r²SCAN+rVV10 gives Ca2ZrGeO6 (Amm2) a V/N of 13 Å³/atom.
PBEsol+U gives tetragonal BaSrTi2O6 (P4/mmm, tetragonal) (at p = 6 GPa) a V/N of 12 Å³/atom.
GGA-PBEsol gives ScInAlN3 (P3m1) (-0.5% biaxial strain in the (0001) plane) a V/N of 11 Å³/atom.
GGA-PBE gives trigonal PbCdS2 (P3m1, trigonal) a V/N of 31 Å³/atom.
PBE+D3(BJ) gives trigonal Hf2ZrSe3Te3 (P3m1, trigonal) ((0001) plane strained biaxially by +1%) a V/N of 27 Å³/atom.
GGA-PBE predicts that rhombohedral Fe5Mn3Pt2 (R-3m, rhombohedral) has a V/N of 13 Å³/atom.
rVV10 gives cubic NbW (Pm-3m, cubic) a V/N of 17 Å³/atom.
GGA-PBE predicts that WVN2 (P3m1) has a V/N of 11 Å³/atom.
r²SCAN gives MoW2S9 (Cmmm) (at 4 GPa) a V/N of 26 Å³/atom.
PET-OMat-S (machine-learned potential) gives trigonal AlBP2 (P3m1, trigonal) ((0001) plane strained biaxially by -2%) a V/N of 16 Å³/atom.
PBE+D3(BJ) gives monoclinic BiSb3Se3Te3 (Cm, monoclinic) a V/N of 29 Å³/atom.
rigid-ion Morse (force field) gives ilmenite-type MgTiO3 ((0001) plane strained biaxially by -1%) a V/N of 10 Å³/atom. In experiments on unstrained MgTiO3 (R-3), the volume is 10.25 Å³/atom (diffraction).
vdW-DF predicts that orthorhombic Ti2TaNi2PdGe3 (Amm2, orthorhombic) has a V/N of 15 Å³/atom.
GGA-PBEsol predicts that cubic In4SbAs3 (P-43m, cubic) has a V/N of 30 Å³/atom.
rigid-ion Morse (force field) predicts that alpha-cristobalite SiO2 (P41212, tetragonal) has a V/N of 13 Å³/atom. In the lab, it shows a volume of 14.27 Å³/atom (diffraction).
GGA-PBEsol gives monoclinic SnSi5C3Ge3 (Pm, monoclinic) a V/N of 15 Å³/atom.